Computed values

PET-OMat-S (machine-learned potential) predicts that ScZr2Ge6 (P6/mmm) has a lowest Γ-point phonon frequency excluding acoustic modes (imaginary reported as negative) of -94.73 1/cm.

DFT (PBEsol) predicts that SrLa2Al2 (Cmmm, no. 65) has a B0 of 28 GPa.

SOGGA gives Zr2AgCu (P4/mmm, no. 123) an average volume per atom of 17.6 Å^3/atom.

PET-OMat-S (machine-learned potential) gives LaYAgZn (F-43m) (remark: without LO-TO splitting) a highest-frequency Γ mode without LO–TO splitting of 123 1/cm.

r2SCAN+D3(BJ) gives ScHBr2 (P6_3/mmc, no. 194) a ΔHf of -1.68 eV atom⁻¹.

vdW-DF3-opt2 predicts that HfPt2Se6 (R-3, no. 148) has an average electron effective mass of 0.60 m_0.

DFT (PBEsol) predicts that HfZrO4 (P-4m2) (at 5 GPa) has a long-wavelength index of refraction (isotropic average) of 2.322 and an optical birefringence (extraordinary minus ordinary) of -0.097.

HSE06 hybrid DFT gives CoSn (Cmcm, no. 63) a computed band gap Eg of 0.00 eV. In the lab, CoSn (P6/mmm) shows a band gap of 0 eV (metallic, no gap).

DFT (PBEsol) predicts that BaCuZn3 (I4mm, no. 107) has an average volume per atom of 20.2 Å^3/atom.

PET-MAD-S 1.6 (machine-learned potential) predicts that ZrTi3Si4 (Cm) has an average volume per atom of 15.6 Å^3/atom.

HSE06 hybrid DFT gives PtAu4 (I4/m, no. 87) (+0.75% (100) biaxial strain) a mean density of states in a window of roughly ±0.2 eV centred on EF of 0.265 states/eV per atom, a ΔE vs. the undeformed cell of 0.879 meV/atom and an average in-plane normal stress (+ tensile, − compressive) of 0.944 GPa.

SevenNet-l3i5 (machine-learned potential) predicts that PdIn2F6 (Fm-3m) has a C11 of 26.22 GPa, a C12 of 10.57 GPa and a C44 of -1.91 GPa.